First-principles data

* ordered Ba₀.₅Sr₀.₅TiSe₃ (space group P4/mmm, no. 123), P = 8 GPa: MACE-MPA-0 (machine-learned potential) volume 22.7 Å³ per atom
* ordered SnS₀.₂₅Se₀.₇₅ (space group Pm, no. 6): r2SCAN+rVV10 calculated band gap 0.83 eV [experiment: SnS0.25Se0.75 (alloy, Pnma): band gap = 0.99 eV (77 K)]
* wurtzite AlN (space group P6₃mc, no. 186): r²SCAN shear modulus (Hill average) 132.8 GPa, Young's modulus (Hill average) 329.1 GPa, elastic constant C11 408.6 GPa, elastic constant C12 138.3 GPa, elastic constant C13 105.1 GPa [experiment: shear modulus = 131 GPa (ceramic, average over several tests, plate impact tests), Young's modulus = 300 GPa (ceramic, 95% purity, zero open porosity), C11 = 410.5 GPa (single crystal, ultrasonic pulse-echo), C12 = 148.5 GPa (single crystal, 300 K), C13 = 99 GPa (wurtzite, 298 K)]
* GeSi7C8 (space group Pm), on the lattice of SnSi7C8: r²SCAN mean electron mass 0.32 electron masses
* CoFeB₂ (space group I4̄m2, no. 119): PET-OMat-S (machine-learned potential) elastic constant C44 168.3 GPa
* Li₃As (space group P6/mmm, no. 191): GW (G0W0@PBE) calculated smallest direct gap 2.152 eV
* Ru₂MoNb (space group P4/mmm, no. 123), +1.5% (100) biaxial strain: GGA-PBEsol volume 15.2 Å³ per atom
* WSe₃ (space group Pm3̄m, no. 221): r²SCAN density 5.883 g/cm³, mean distance to the nearest neighbour 2.458 Å, lattice constant a 4.916 Å, shortest distance from W to another atom 2.458 Å
* ordered Sn₀.₅Ge₀.₅ (space group P6₃/mmc, no. 194): GFN1-xTB (tight binding) (remark: doubtful: it relaxed to a cell whose proportions differ from the given one's by over 8%) volume 21.5 Å³ per atom
* C54 TiSi₂: WC density of states within about 0.2 eV of the Fermi level 0.366 states/eV per atom
* O3-RhNaO₂ (space group R3̄m, no. 166): HSE06 calculated smallest direct gap 3.486 eV [experiment: band gap = 1.8 eV (298 K, UV-vis diffuse reflectance)]
* Al₂MgCGe (space group P3m1, no. 156), P = 3 GPa: LDA density of states within about 0.2 eV of the Fermi level 0.178 states/eV per atom
* ordered Cd₀.₅Zn₀.₅S (space group Pmc2₁, no. 26): PET-MAD-S 1.6 (machine-learned potential) lowest optical phonon at the zone centre (negative if imaginary) 45.66 cm⁻¹
* AlSb (space group F-43m): PBE0@PBE calculated smallest direct gap 2.877 eV [experiment: smallest direct gap = 2.22 eV (zincblende)]
* rock-salt HfN (space group Fm-3m): r2SCAN+rVV10 density of states within about 0.2 eV of the Fermi level 0.296 states/eV per atom, mean Fermi velocity 11.14 10⁵ m/s, shear modulus (Hill average) 171.5 GPa, Young's modulus (Hill average) 429.6 GPa, elastic constant C11 634.7 GPa, elastic constant C12 116.3 GPa [experiment: shear modulus = 174 GPa (rock salt), Young's modulus = 498 GPa (rock salt, orientation average from single-crystal elastic constants), C11 = 679 GPa (295 K, neutron scattering), C12 = 119 GPa (295 K, neutron scattering)]
* ordered SnS₀.₅Se₀.₂₅Te₀.₂₅, nanosheet: SCAN (remark: doubtful: it relaxed to a cell whose proportions differ from the given one's by over 8%) ionization potential 4.54 eV